Computed values

- BaSr2MgGe2O8 (P-3m1): r²SCAN+rVV10 computed widest DOS gap near the Fermi level EF 4.714 eV, computed gap between the highest occupied and lowest unoccupied levels 4.714 eV
- Cs2MnTe2 (C2/c), point defect K_{Cs}, 1/12 substitution: PBE computed widest DOS gap near the Fermi level EF 1.837 eV, computed gap between the highest occupied and lowest unoccupied levels 1.837 eV
- ordered W0.5Mo0.5S1.5Se0.5 (Cm), point defect V_{Se}[0], calculated in a cell of 36 atoms: PBE computed widest DOS gap near the Fermi level EF 0.377 eV, computed gap between the highest occupied and lowest unoccupied levels 0.377 eV
- LiH2OBr (Cmcm), point defect I_{Br}, 1/8 substitution: PBE+D3(BJ) computed widest DOS gap near the Fermi level EF 4.170 eV, computed gap between the highest occupied and lowest unoccupied levels 4.170 eV
- HfSn3O8 (Pmmm), point defect V_{O}[0] (site 1 of 4), calculated in a cell of 24 atoms: HSEsol computed widest DOS gap near the Fermi level EF 1.644 eV, computed gap between the highest occupied and lowest unoccupied levels 1.644 eV
- rock-salt AgCl (Fm-3m), point defect Mg_{Ag}, doped with 12.5% magnesium: PBE+D3(BJ) computed widest DOS gap near the Fermi level EF 1.035 eV, computed gap between the highest occupied and lowest unoccupied levels 0.000 eV; vs lab value: undoped AgCl (Fm-3m): band gap = 3.33 eV (approximate)
- YSc2Al2N5 (R3m), point defect C_{N} (site 2 of 5), doped with 6.67% carbon: PBEsol computed widest DOS gap near the Fermi level EF 0.202 eV, computed gap between the highest occupied and lowest unoccupied levels 0.000 eV
- GaS (R-3m), (0001) biaxial strain, ε∥ = +2.4%: LDA computed widest DOS gap near the Fermi level EF 0.601 eV, computed gap between the highest occupied and lowest unoccupied levels 0.601 eV; vs lab value: GaS (3-layer polytype, R-3m): band gap = 2.55 eV (film, room-temperature photoluminescence)
- ordered ZnS0.25Se0.25Te0.5 (P3m1): PBE0 computed widest DOS gap near the Fermi level EF 2.018 eV, computed gap between the highest occupied and lowest unoccupied levels 2.018 eV
- B4NP3 (Pmm2): HSE06 computed widest DOS gap near the Fermi level EF 1.498 eV, computed gap between the highest occupied and lowest unoccupied levels 1.498 eV
- SbSeI (Pnma), point defect Br_{Se}, 1/8 substitution: r²SCAN+rVV10 computed widest DOS gap near the Fermi level EF 1.315 eV, computed gap between the highest occupied and lowest unoccupied levels 0.000 eV; vs lab value: undoped SbSeI (SbSI type, Pnma): band gap = 1.61 eV
- Al3PSb2 (I-4m2), point defect Se_{P}, 1/5 substitution: SCAN computed widest DOS gap near the Fermi level EF 0.987 eV, computed gap between the highest occupied and lowest unoccupied levels 0.000 eV
- In3GaSe3S (P3m1), neutral S-on-Se antisite (site 3 of 3), 32-atom cell: rVV10 computed widest DOS gap near the Fermi level EF 0.343 eV, computed gap between the highest occupied and lowest unoccupied levels 0.343 eV
- ScBiAl2O6 (R3): PBE computed widest DOS gap near the Fermi level EF 2.998 eV, computed gap between the highest occupied and lowest unoccupied levels 2.998 eV
- InGa3S6 (R3), Zn substituting for In, 1 in 4: r2SCAN computed widest DOS gap near the Fermi level EF 1.051 eV, computed gap between the highest occupied and lowest unoccupied levels 0.000 eV
- ordered W0.5Mo0.5SSe (P-6m2), point defect Sb_{W}, 1/4 substitution: PBE+D3(BJ) computed widest DOS gap near the Fermi level EF 0.231 eV, computed gap between the highest occupied and lowest unoccupied levels 0.000 eV; vs lab value: W0.5Mo0.5SSe (alloy, P63/mmc): optical gap = 1.74 eV (nanostructure, UV-Vis absorbance)
- GaAl2P3 (C222), point defect Sn_{Al} (site 1 of 3), 1/8 substitution: PBE computed widest DOS gap near the Fermi level EF 1.568 eV, computed gap between the highest occupied and lowest unoccupied levels 0.000 eV
- Zn6S4SeTe (P3m1), point defect V_{S}[0] (site 1 of 4), calculated in a cell of 36 atoms: HSE06@PBE computed widest DOS gap near the Fermi level EF 1.052 eV, computed gap between the highest occupied and lowest unoccupied levels 1.052 eV
- ZnTe (P6_3mc), point defect V_{Te}[0] (site 2 of 2), calculated in a cell of 32 atoms: PBEsol computed widest DOS gap near the Fermi level EF 1.111 eV, computed gap between the highest occupied and lowest unoccupied levels 1.111 eV; vs lab value: undoped ZnTe (zinc blende, F-43m): band gap = 2.25 eV
- GeSi3O8 (Cmmm), neutral O vacancy (site 2 of 3), 24-atom cell: PBE+D3(BJ) computed widest DOS gap near the Fermi level EF 3.033 eV, computed gap between the highest occupied and lowest unoccupied levels 3.033 eV
- ordered AlP0.5Sb0.5 (P3m1), point defect Si_{P}, doped with 25% silicon: LDA computed widest DOS gap near the Fermi level EF 0.337 eV, computed gap between the highest occupied and lowest unoccupied levels 0.000 eV
- RbBiF6 (R-3), point defect F_{i}[0], (0001)-oriented, in-plane biaxial strain of +2%, supercell size 24 atoms: HSE06@PBE computed widest DOS gap near the Fermi level EF 5.259 eV, computed gap between the highest occupied and lowest unoccupied levels 3.560 eV, cell spin magnetic moment 1 μ_B, largest single-site spin moment (m_max) 0.382 μ_B
- Ge2Si (P3m1): PBE0@PBE computed widest DOS gap near the Fermi level EF 1.604 eV, computed gap between the highest occupied and lowest unoccupied levels 1.604 eV
- GeS2 (Ibam), point defect In_{Ge}, doped at 1 in 12, biaxially strained by -2.4% in the (001) plane: rVV10 (remark: doubtful: the moment doesn't fit the electron count, so bands are partly filled on this k-mesh) computed widest DOS gap near the Fermi level EF 1.330 eV, computed gap between the highest occupied and lowest unoccupied levels 0.000 eV; vs lab value: undoped GeS2 (amorphous): optical gap = 3.15 eV